DFT results

Crystal	Space group	Case	Theory	Remark	Result	experimental value
ordered HgS0.5Se0.5	P-4m2	-	B3PW91	-	calculated band gap 0.37 eV	-
ordered Sr0.25Ca0.75O2	P2	-	SevenNet-0 (machine-learned potential)	-	transverse speed of sound in a polycrystal 3.250 km/s; elastic Debye temperature 453.6 K	-
CaZrTeO6	P312	-	PET-MAD-S 1.6 (machine-learned potential)	-	lowest optical phonon at the zone centre (negative if imaginary) 98.61 cm⁻¹; mean lattice thermal conductivity at 300 K 6.828 W/(m K); lattice thermal conductivity across the c axis at 300 K 8.202 W/(m K); lattice thermal conductivity along the c axis at 300 K 4.081 W/(m K); mean lattice thermal conductivity at 300 K with a single isotope of each element 6.948 W/(m K)	-
B3P2Bi	P3m1	-	r2SCAN	-	formation energy 0.18 eV/atom	-
barium yttrium silver selenide (BaYAgSe3)	Cmcm	-	PBEsol	without LO-TO splitting	highest zone-center phonon 194 cm-1	-
InGaSb2Se2Te4	Pm	-	rVV10	-	formation energy -0.20 eV/atom	-
wolframite-type gallium tantalate	-	-	MACE-MPA-0+D3(BJ) (machine-learned potential)	without LO-TO splitting	highest zone-center phonon 812 cm-1	-
magnesium iron fluoride (MgFeF6)	R-3	-	r2SCAN	-	lattice constant c 13.21 Å; density 3.339 g/cm³; mean distance to the nearest neighbour 1.852 Å; shortest distance from Mg to its first shell of neighbours 1.984 Å; longest distance from Mg to its first shell of neighbours 1.984 Å	-
MnGa4	Im-3m	+2% biaxial strain in the (001) plane, other dimensions held	LDA	-	calculated band gap 0.00 eV	unstrained MnGa4 (Im-3m): band gap = 0 eV (a metal, no gap)
B2AsP	Pmc2_1	-	GFN1-xTB (tight binding)	-	volume 12.5 Å³/atom	-
AlBP2	P-4m2	under biaxial strain of -1% in the (001) plane	r2SCAN	-	lowest optical phonon at the zone centre (negative if imaginary) 201.8 cm⁻¹; mean lattice thermal conductivity at 300 K 101.6 W/(m K); lattice thermal conductivity across the c axis at 300 K 107.6 W/(m K); lattice thermal conductivity along the c axis at 300 K 89.54 W/(m K); mean lattice thermal conductivity at 300 K with a single isotope of each element 103.1 W/(m K)	-
Na2SeS	P63mc	-	HSE06	-	volume 24.0 Å³/atom	-
PbZn3TeS3	Pm	-	HSE06	-	formation energy -0.66 eV/atom	-
B1 aluminum nitride	-	under biaxial strain of +1.2% in the (001) plane	SCAN+rVV10	-	energy relative to the unstrained cell 3.475 meV/atom; mean in-plane stress, positive in tension 5.937 GPa	-
TiMo2Ru	F-43m	at 9 GPa	PET-OMat-S (machine-learned potential)	-	lowest optical phonon at the zone centre (negative if imaginary) 198.1 cm⁻¹	-
scheelite-type barium molybdate	-	-	HSE06@PBE	-	calculated band gap 5.89 eV	optical gap = 4.3 eV (scheelite, powder, solid-state synthesis at 900 C, crystallite size 154 nm, UV-Vis absorption)
Sc-Rh-Cu compound ScRhCu4	F-43m	-	PET-OMAD-S (machine-learned potential)	-	shear modulus (Hill average) 57.70 GPa; Young's modulus (Hill average) 154.1 GPa; elastic constant C11 230.8 GPa; elastic constant C12 118.2 GPa; elastic constant C44 58.65 GPa; Poisson's ratio (Hill average) 0.335	-
Ca2GeSiN4	I-4	-	HSE06	-	calculated band gap 5.01 eV	-
InGa3NP2As	Pmm2	under biaxial strain of -1.5% in the (001) plane	MACE-MPA-0 (machine-learned potential)	-	lowest optical phonon at the zone centre (negative if imaginary) 67.26 cm⁻¹	-
MgCdO2	R3m	-	PBEsol+D3(BJ)	doubtful	mean electronic relative permittivity 4.870; long-wavelength refractive index (mean over directions) 2.207	-
Rb2SCl4IBr	I4mm	-	evGW@r2SCAN	-	calculated smallest direct gap 4.095 eV	-
ZnAs	Pbca	-0.8% uniaxial strain along [010]	HSE06	-	calculated smallest direct gap 1.468 eV	-
TiN (titanium nitride)	P6_3/mmc	-	r2SCAN	-	volume 11.2 Å³/atom	TiN (Fm-3m): volume = 9.49 Å³/atom (diffraction)
NiSi (nickel monosilicide)	P4/nmm	-	LDA	-	formation energy -0.55 eV/atom	NiSi (Pnma): formation enthalpy = -21.41 kcal/mol (298 K)